{"compound": "In2AsSb", "space_group": "No. 160", "method": "DFT-PBEsol", "volume [Å³ per atom]": 31.4}
{"compound": "VNbRh6", "space_group": "No. 123", "method": "optB86b-vdW", "volume [Å³ per atom]": 14.0}
{"compound": "rock-salt PbSe", "space_group": "No. 225", "system": "-3.6% axial strain in the [111] direction", "observed": "unstrained PbSe (Fm-3m): volume = 28.67 Å³/atom (298 K, diffraction)", "method": "N12", "volume [Å³ per atom]": 28.7}
{"compound": "TbSBr", "space_group": "No. 129", "method": "SevenNet-0 (machine-learned potential)", "volume [Å³ per atom]": 23.4}